First-principles data

r2SCAN run on SnSi5C6 [P3m1], P substituting for C (site 2 of 6), 1 in 24 finished: ΔE_sub = 2.23 eV
PET-MAD-S 1.6 (machine-learned potential) run on C1 Se1 Zr2 [R-3m, No. 166] finished: incompressibility = 144 GPa
PET-OMat-S (machine-learned potential) run on SiGe [Imm2], P substituting for Ge, under +1.2% of biaxial strain in the (110) plane, 1 in 16 finished: ΔE_sub = 0.07 eV
vdW-DF-C09 run on Ge1 Mg1 N2 [P3m1, No. 156] (remark: doubtful: the gap is so narrow that the bands may be crossed or inverted) finished: calculated energy band gap = 0.12 eV [observed: Ge1 Mg1 N2 (Pna21): band gap 4.28 eV (film, optical transmittance)]